{"formula": "tetragonal Lu1 Nb1 O8 Si2", "sg": "I-4m2, #119", "xc": "RPBE", "remark": "doubtful: it includes the strain energy of another functional's geometry", "energy of formation [eV per atom]": -2.6}
{"formula": "cassiterite (tin dioxide)", "case": "ε_biax = -1% in the (001) plane", "lab value": "SnO2 (P42/mnm): band gap = 3.6 eV (n-type)", "xc": "HSE06@PBE", "theoretical band gap [eV]": 2.8}
{"formula": "tetragonal Cd1 O3 Pb1 Zn1", "sg": "P4mm, #99", "case": "under 3 GPa", "xc": "rev-vdW-DF2", "volume [Å³ per atom]": 15}
{"formula": "sylvite (potassium chloride)", "lab value": "melting point = 770 °C (rock-salt)", "xc": "r2SCAN", "melting point [K]": 955.1}
{"formula": "WMoN2", "sg": "Pnnm", "xc": "PET-OMat-S (machine-learned potential)", "bulk modulus [GPa]": 350}
{"formula": "orthorhombic Ag3 Au1 Ga1 In3", "sg": "Amm2, #38", "case": "ε_biax = -3% in the (010) plane", "xc": "PBE", "volume [Å³ per atom]": 20}
{"formula": "rhombohedral ordered LiTa0.5Nb0.5O3", "sg": "R3, #146", "case": "under 5 GPa", "xc": "HSE06@PBE", "theoretical band gap [eV]": 5.9}
{"formula": "trigonal ordered Cd0.5Zn0.5S0.75Se0.25", "sg": "P3m1, #156", "case": "under uniaxial strain of +1.5% in the [0001] direction", "xc": "PBEsol", "theoretical smallest direct gap [eV]": 0.993}
{"formula": "orthorhombic Cr1 N2 W1", "sg": "Imm2, #44", "xc": "PBE", "density of states within about 0.2 eV of the Fermi level [states/eV per atom]": 0.561, "mean Fermi velocity [10⁵ m/s]": 2.568, "spin polarisation near the Fermi level [%]": 44.16, "largest spin moment on one atom [μB]": 1.430}
{"formula": "tetragonal cesium silver bismuth chloride", "sg": "P4/mmm, #123", "case": "under 6 GPa", "xc": "PBE", "density of states within about 0.2 eV of the Fermi level [states/eV per atom]": 0.112}
{"formula": "orthorhombic Cl6 Mn1 Pb1", "sg": "Pmma, #51", "xc": "vdW-DF-cx", "remark": "doubtful: it includes the strain energy of another functional's geometry", "energy of formation [eV per atom]": -0.9}
{"formula": "rhombohedral Al2 Bi1 La1 O6", "sg": "R32, #155", "xc": "PBEsol", "remark": "without LO-TO splitting", "top optical phonon [cm⁻¹]": 737}
{"formula": "orthorhombic C1 N1 Nb2", "sg": "Imma, #74", "xc": "vdW-DF-cx", "theoretical band gap [eV]": 0.0}
{"formula": "monoclinic Ca2 Fe1 O6 Sb1", "sg": "P21/m, #11", "xc": "PBEsol", "remark": "not the ground state", "density of states within about 0.4 eV of the Fermi level [states/eV per atom]": 0.165, "spin polarisation near the Fermi level [%]": -41.52, "largest spin moment on one atom [μB]": 3.688}
{"formula": "AuPd3Sn4", "sg": "C2/m", "xc": "MACE-MPA-0 (machine-learned potential)", "shear modulus (Hill average) [GPa]": 23.03, "Young's modulus (Hill average) [GPa]": 63.46}
{"formula": "trigonal Mg1 Se3 Zn2", "sg": "P3m1, #156", "xc": "LDA", "elastic constant C13 [GPa]": 36.56, "elastic constant C33 [GPa]": 112.3, "elastic constant C44 [GPa]": 18.89}
{"formula": "orthorhombic Nb1 W1", "sg": "Cmmm, #65", "case": "lattice parameters set to WMo values", "xc": "PBEsol", "mean distance to the nearest neighbour [Å]": 2.716, "mean distance from the Nb site to its 8 nearest neighbours [Å]": 2.721}
{"formula": "Bi2Te2O", "case": "sheet", "xc": "PBE", "mean distance to the nearest neighbour [Å]": 2.828, "height between the outermost atoms [Å]": 6.855, "lattice constant a [Å]": 4.097, "mean distance from the O site to its 3 nearest neighbours [Å]": 2.427}
{"formula": "Heusler Co2MnSi", "xc": "PBE", "remark": "doubtful", "density of states within about 0.2 eV of the Fermi level [states/eV per atom]": 0.292, "spin polarisation near the Fermi level [%]": 99.19}
{"formula": "YTaCu2Si4", "sg": "P4mm", "case": "+2.4% biaxial strain in the (110) plane", "xc": "MACE-MPA-0 (machine-learned potential)", "volume [Å³ per atom]": 16}
{"formula": "monoclinic lithium zirconate", "xc": "PBE", "mean electron mass [electron masses]": 0.78}
{"formula": "hexagonal cobalt(II) telluride", "sg": "P63/mmc, #194", "lab value": "density = 8.77 g/cm³ (B8), a = 3.89, c = 5.36 Å (NiAs type)", "xc": "PBE", "density [g/cm³]": 8.876, "mean distance to the nearest neighbour [Å]": 2.613, "lattice constant a [Å]": 3.904, "lattice constant c [Å]": 5.289, "mean distance from the Co site to its 8 nearest neighbours [Å]": 2.621}
{"formula": "hexagonal Ba1 Li2", "sg": "P6/mmm, #191", "xc": "PBE+D3(BJ)", "density of states within about 0.2 eV of the Fermi level [states/eV per atom]": 0.781, "mean Fermi velocity [10⁵ m/s]": 4.099}
{"formula": "2H-tungsten diselenide", "sg": "P63/mmc, #194", "case": "applied [1-100]–[0001] shear of +3%", "lab value": "unstrained WSe2 (P63/mmc): smallest direct gap = 1.62 eV (300 K, piezoreflectance)", "xc": "GW (G₀W₀@PBE)", "theoretical smallest direct gap [eV]": 2.026}
{"formula": "Sr2NiMoS6", "sg": "Fm-3m", "xc": "PBEsol", "density of states within about 0.2 eV of the Fermi level [states/eV per atom]": 0.762}
{"formula": "orthorhombic Fe1 Li1 N1 O4", "sg": "Pnma, #62", "xc": "HSE06", "remark": "not the ground state", "largest spin moment on one atom [μB]": 3.670}
{"formula": "rhombohedral ordered ZnS0.2Te0.8", "sg": "R3m, #160", "xc": "PBE", "density [g/cm³]": 5.231, "mean distance to the nearest neighbour [Å]": 2.577, "lattice constant a [Å]": 4.278, "lattice constant c [Å]": 52.24, "mean distance from the Zn site to its 4 nearest neighbours [Å]": 2.619}
{"formula": "tetragonal Al6 Ta1 Ti1", "sg": "P4/mmm, #123", "case": "ε_biax = -0.5% in the (001) plane", "xc": "PBE", "strain normal to the (001) plane [%]": 0.198}
{"formula": "cubic ordered Ge2.5Si0.5N4", "sg": "F-43m, #216", "case": "ε_biax = -2% in the (001) plane", "xc": "PET-OMat-S (machine-learned potential)", "energy relative to the unstrained cell [meV/atom]": 10.81, "mean in-plane stress, positive in tension [GPa]": -9.051}
{"formula": "monoclinic Co5 Pd3", "sg": "C2/m, #12", "case": "under uniaxial strain of -4.5% in the [010] direction", "xc": "WC", "density of states within about 0.2 eV of the Fermi level [states/eV per atom]": 1.019, "spin polarisation near the Fermi level [%]": -71.94, "largest spin moment on one atom [μB]": 1.882}
{"formula": "cubic ordered NaBr0.75Cl0.25", "sg": "Pm-3m, #221", "case": "under 1 GPa", "xc": "PBEsol", "mean electron mass [electron masses]": 0.32}
{"formula": "tetragonal Ag1 Cu2 Ni1", "sg": "P4mm, #99", "xc": "EAM (force field)", "remark": "without LO-TO splitting", "top optical phonon [cm⁻¹]": 246}